DFT results

[revPBE] monoclinic Rb5Li6B11O22 in No. 5: length of lattice vector a = 12.012 Å, b lattice parameter = 7.243 Å, lattice parameter c = 14.318 Å, unit cell parameter beta = 108.34 degrees
[HSEsol] rhombohedral Na2Mg(CO3)2 in No. 148: length of lattice vector a = 4.900 Å, lattice parameter c = 16.200 Å [experiment: a = 4.939, c = 16.382 Å (single crystal, synchrotron single-crystal XRD)]
[optB88-vdW] A15 V3Ir in Pm-3n: length of lattice vector a = 4.775 Å [experiment: a = 4.785 Å (Cr3Si type)]
[HSE06+D3] rhombohedral thorium(IV) nitride in No. 166: length of lattice vector a = 3.834 Å, lattice parameter c = 26.846 Å [experiment: a = 3.87, c = 27.39 Å (hexagonal)]
[SCAN] δ-titanium mononitride: length of lattice vector a = 4.225 Å [experiment: a = 4.23 Å]
[r2SCAN+D4] C1b MnNiSb: length of lattice vector a = 5.869 Å [experiment: a = 5.927 Å (half-Heusler C1b)]
[optB88-vdW] CdCl2-type NiCl2 in R-3m: length of lattice vector a = 3.477 Å, lattice parameter c = 16.999 Å [experiment: a = 3.465, c = 17.304 Å (single crystal, single-crystal X-ray diffraction)]
[GGA-PBE] cubic YAg in No. 221: length of lattice vector a = 3.645 Å [experiment: a = 3.62 Å (CsCl type, 298 K)]
[B3LYP] monoclinic Cs2ZnGe3S8 in No. 14 (remark: it relaxed far from the starting structure): length of lattice vector a = 7.449 Å, b lattice parameter = 17.447 Å, lattice parameter c = 16.283 Å, unit cell parameter beta = 120.02 degrees
[revPBE+D3] alpha-copper thiocyanate: length of lattice vector a = 6.475 Å, b lattice parameter = 10.975 Å, lattice parameter c = 7.036 Å [experiment: a = 6.662, b = 10.994, c = 7.224 Å (diffraction, on the paper's own axes)]
[revPBE+D3] defect chalcopyrite zinc thiogallate in No. 82: length of lattice vector a = 5.228 Å, lattice parameter c = 10.298 Å [experiment: a = 5.274, c = 10.44 Å (thiogallate)]
[AM05] AuCu3-type TmPt3: length of lattice vector a = 4.022 Å [experiment: a = 4.042 Å (ordered Cu3Au type)]
[rev-vdW-DF2] LiAlO2 in P41212: length of lattice vector a = 5.192 Å, lattice parameter c = 6.278 Å [experiment: a = 5.169, c = 6.267 Å (γ)]
[GGA-PBE] tetragonal yttrium nickel borocarbide in No. 139: length of lattice vector a = 3.541 Å, lattice parameter c = 10.426 Å [experiment: a = 3.533 Å (298 K)]
[MS2] cubic perovskite rubidium calcium fluoride: length of lattice vector a = 4.458 Å [experiment: a = 4.45 Å (cubic perovskite)]
[DFT-LDA] K2CuNbS4 in Fddd: length of lattice vector a = 5.433 Å, b lattice parameter = 12.599 Å, lattice parameter c = 22.225 Å [experiment: a = 5.585, b = 13.132, c = 23.126 Å (diffraction, on the paper's own axes)]